AgInSn2 (#123)
functional: r2SCAN meta-GGA
density of states within about 0.2 eV of the Fermi level: 0.402 states/eV per atom
mean Fermi velocity: 9.729 10⁵ m/s

LaSb5O12 (#166), antimony-site lead (6-fold site), 1/10 substitution
functional: HSE06 hybrid DFT
remark: doubtful: it includes the strain energy of another functional's geometry
substitution energy: 4.85 eV

Sr4SnO6 (#167)
functional: HSE06 hybrid DFT
lattice constant a: 9.894 Å
lattice constant c: 12.01 Å

BaPt2Al2 (P4/nmm)
functional: r2SCAN meta-GGA
lattice constant a: 4.477 Å
lattice constant c: 10.50 Å
density: 9.178 g/cm³
mean distance to the nearest neighbour: 2.733 Å
shortest distance between two atoms: 2.534 Å

Mo4Cr5 (#139), (1 1 0)-oriented surface, 6.3-Å-thick slab
functional: MS1
density of states within about 0.2 eV of the Fermi level: 1.055 states/eV per atom

NaHg2GaO4 (#121)
functional: MACE-MPA-0+D3(BJ) (machine-learned potential)
shear modulus (Hill average): 15.93 GPa
Young's modulus (Hill average): 44.59 GPa
elastic constant C11: 95.65 GPa
elastic constant C12: 67.09 GPa
elastic constant C13: 70.00 GPa
elastic constant C33: 72.93 GPa

WMnFeAl (#216), (1 1 0)-oriented surface, 8.2-Å-thick slab
functional: PBEsol+DMFT
largest lasting moment of a d shell in the paramagnet: 2.088 μB
largest instantaneous moment of a d shell: 2.709 μB

In3AlP4 (#166), (11-20)-oriented surface, 5.7-Å-thick slab
functional: HSE06 hybrid DFT
computed band gap: 0.00 eV
observed: In3AlP4 (alloy, P63mc): band gap 2.05 eV (nanostructure, 300 K, cathodoluminescence)

Sc4AsTe3 (#139), (1 0 0)-oriented surface, 11.4-Å-thick slab
functional: r2SCAN meta-GGA
work function: 3.32 eV

Mg4HfZr3Rh4Ga4 (P-43m)
functional: WC
density of states within about 0.4 eV of the Fermi level: 0.446 states/eV per atom

MgY2Ag (#225), silver-site platinum, 1/8 substitution
functional: HISS
density of states within about 0.4 eV of the Fermi level: 0.616 states/eV per atom

MoPd6Zn (#123), neutral zinc antisite on the palladium site (next to 4 Mo and 8 Pd), 32-atom host supercell
functional: r2SCAN meta-GGA
density of states within about 0.4 eV of the Fermi level: 0.561 states/eV per atom

beta-nickelous oxalate
functional: r2SCAN meta-GGA
remark: not the ground state
largest spin moment on one atom: 1.710 μB

Mn3PtS8 (#166), freestanding sheet, 1 ML
functional: rVV10
ionization potential: 6.10 eV

LuHOSe (#11), (1 0 0)-oriented surface, 10.1-Å-thick slab
functional: HSE06 hybrid DFT
surface energy: 0.47 J/m2

Ca2V3O8 (#12)
functional: HSE06 hybrid DFT
computed band gap: 2.47 eV